| formula | symmetry | system | theory | remark | volume [Å³ per atom] | measured |
|---|---|---|---|---|---|---|
| trigonal ordered Ga0.25Al0.75As | P3m1, trigonal | - | GFN1-xTB (tight binding) | - | 22.2 | - |
| tetragonal LaMo5 | P4/mmm, tetragonal | - | DFT-PBEsol | - | 17.6 | - |
| PdGeS4 | P2/m | - | rVV10 | - | 20.3 | - |
| tetragonal HgSc2Se4 | P-42m, tetragonal | - | mBEEF | - | 30.7 | - |
| orthorhombic RaAu2Br6 | Immm, orthorhombic | - | PET-MAD-S 1.6 (machine-learned potential) | - | 32.5 | - |
| orthorhombic TaRh2 | Cmcm, orthorhombic | -1.2% biaxial strain in the (010) plane | r²SCAN+SOC | - | 14.8 | - |
| rhombohedral Al2O3 | R3m, rhombohedral | - | rigid-ion Morse (force field) | - | 8.8 | Al2O3 (R-3c): volume 8.47 Å³/atom (diffraction) |
| tetragonal MnFe2Ru | I4/mmm, tetragonal | - | OFR2 | - | 11.0 | - |
| monoclinic MoRu | P21/m, monoclinic | - | DFT-PBEsol | - | 14.4 | - |
| rhombohedral Ba2SrCa3As6 | R32, rhombohedral | - | SCAN | - | 30.5 | - |
| PdNiCu4 | P4/mmm | - | DFT-HSE06 | - | 12.2 | - |
| Bi8Pd3Rh | C2/m | - | DFT-PBEsol | - | 23.9 | - |
| trigonal Zr4V2C3 | P31m, trigonal | - | DFT-HSE06 | - | 14.8 | - |
| monoclinic NiCu2Ag | P2/m, monoclinic | - | DFT-r2SCAN | doubtful | 12.7 | - |
| rhombohedral Ag2Si | R-3m, rhombohedral | - | HISS | - | 17.5 | - |
| cubic W3Co | Pm-3n, cubic | - | DFT (LDA) | doubtful | 14.1 | - |
| orthorhombic Mn2RhB2 | Cmmm, orthorhombic | - | DFT-r2SCAN | - | 10.0 | - |
| orthorhombic B5N3PAs | Imm2, orthorhombic | +3% biaxial strain in the (100) plane | DFT-r2SCAN | - | 8.8 | - |
| cubic Li3Ga | Fm-3m, cubic | - | HSE12s | - | 16.2 | - |
| PtO2 | P63mc | +2% biaxial strain in the (0001) plane | PET-OMat-S+D3(BJ) (machine-learned potential) | - | 12.3 | - |
| rhombohedral KLuS2 | R-3m, rhombohedral | - | DFT-r2SCAN | - | 24.7 | volume 24.61 Å³/atom (301 K, diffraction) |
| trigonal Li3YAs2 | P-3m1, trigonal | - | DFT-PBEsol | - | 17.0 | - |
| SnSe2O6 | P21/c | - | MACE-MPA-0 (machine-learned potential) | - | 16.2 | - |
| Ta2Ag | P4/nmm | - | DFT-r2SCAN | - | 17.7 | - |